Computed values

beta-mercuric chromate; r2SCAN meta-GGA; magnetic moment per atom 0.00 μB/atom
CsCuMgS2 in I-4m2; r²SCAN+rVV10; computed band gap 2.36 eV
SiClF2 in P-1; r²SCAN+rVV10; atomic volume 18.9 Å3/atom
Na3Ge3AsP2 in R3m, rhombohedral; r2SCAN meta-GGA; electron DOS mass 0.955 mₑ; lightest principal electron mass 0.237 mₑ; m*e along the heaviest axis 0.447 mₑ; vertical energy gap from the conduction band edge to the next band up 0.74 eV; density of states effective mass of holes mdh 3.536 mₑ; hole effective mass in the lightest direction 0.18 mₑ
antimony tribromide (SbBr3) in Pnma, orthorhombic; r²SCAN+D4; computed minimum direct band gap 3.47 eV
LiMgN in R-3m; r²SCAN+rVV10; ρ_calc 2.43 g/cm3; energy relative to competing phases 34 meV/atom; E_coh 3.52 eV/atom [measured: LiMgN (antifluorite type): density = 2.41 g/cm³]
thallium(I) arsenate (Tl3AsO4) in P63, hexagonal; r²SCAN+rVV10; formation enthalpy -1.20 eV/atom
type-d potassium copper fluoride; r2SCAN meta-GGA; r2SCAN harmonic volumetric specific heat at 298 K 2.79 MJ/(m³·K)
Li5La2Y in P4/mmm; r2SCAN meta-GGA; magnetic moment per atom 0.21 μB/atom
Ba2MgMoO6 in Fm-3m; HSE06 hybrid DFT; computed minimum direct band gap 3.62 eV; ρ_calc 6.19 g/cm3; energy relative to competing phases -23 meV/atom [measured: band gap = 2.7 eV (powder, diffuse reflectance)]
BaZnF4 in I41/a; r2SCAN meta-GGA; formation enthalpy -3.36 eV/atom
Ca6As in R-3m; r2SCAN meta-GGA; magnetic moment per atom 0.12 μB/atom